Formula; Space group; System; Method; Remark; Result; measured
ZrAuSb; Pnma; -; MS-PBEl; -; DOS within ~0.4 eV of E_F 0.427 states/eV per atom; -
MnCu3; Pm-3m; -; SevenNet-l3i5 (machine-learned potential); not the ground state; volume 13 A^3/atom; -
Ba3SrGe2O6; P-3m1; -; rMS-RPBEl; -; electron effective mass m* 0.77 m_0; -
GaBSb2; Aem2; -; r2SCAN+rVV10; -; volume 21 A^3/atom; -
Mg2MnCdSeTe3; Pm; -; r2SCANh; not the ground state; max. atomic spin moment m_s 4.485 Bohr magnetons; -
Nb2Mo5; I4/mmm; -; SevenNet-l3i5 (machine-learned potential); -; compression modulus 220 GPa; -
CsClF2; P63/mmc; -; DFT (PBEsol); -; electron effective mass m* 1.42 m_0; -
CsAu2P; I41/amd; -; MACE-MPA-0 (machine-learned potential); -; "C11 49.60 GPa; C12 51.02 GPa; C13 29.12 GPa; C33 35.39 GPa; C44 -4.61 GPa"; -
LaLuV2O8; I-4m2; -2.4% biaxial strain in the (100) plane, other dimensions held; v2-sregTM; -; computed band-gap energy 3.1 eV; -
YFe2NiGa4; R-3m; -; DFT (r2SCAN); -; volume 16 A^3/atom; -
TiSe; Pnma; -; DFT (LDA); -; DOS within ~0.4 eV of E_F 0.645 states/eV per atom; -
FePt5; C2/m; (100) in-plane biaxial strain of +2%; DFT (r2SCAN); -; "DOS within ~0.2 eV of E_F 0.833 states/eV per atom; degree of spin polarisation around E_F -19.50 %; max. atomic spin moment m_s 3.443 Bohr magnetons"; -
Sr3As2O4Te2; R-3m; -; HSE06+D3(BJ); -; computed band-gap energy 2.2 eV; -
Y4In2O; P2_1/m; (001) in-plane biaxial strain of -2%; MACE-MPA-0 (machine-learned potential); -; "strain energy 5.808 meV per atom; average in-plane stress (tensile positive) -1.791 GPa"; -
SrP; C2/m; -; DFT (PBEsol); -; volume 30 A^3/atom; SrP (P-62m): volume = 28.14 Å³/atom (diffraction)
Sc2RuNi; Fm-3m; -; hybrid DFT (HSE06); -; "DOS within ~0.2 eV of E_F 0.252 states/eV per atom; Fermi-surface average of v_F 6.554 10⁵ m/s"; -